Q: What does PBEsol give for the cesium rubidium gold phosphide CsRbAuP (space group Ama2)?
A: The vt (polycrystal) is 1.100 km/s and the Debye temperature ΘD from the average sound velocity is 116.0 K.

Task: estimate the HSE06 result for indium on the gallium site (InGa) in gallium telluride Ga₂Te₅ (space group I4/m) (1 in 8).
Answer: calculated maximum bandgap in the neighbourhood of the Fermi energy 1.625 eV and calculated HOMO-LUMO gap 1.625 eV
As measured, Ga2Te5 (I4/m) has a smallest direct gap of 1.36 eV (film, optical absorption corrected for scattering).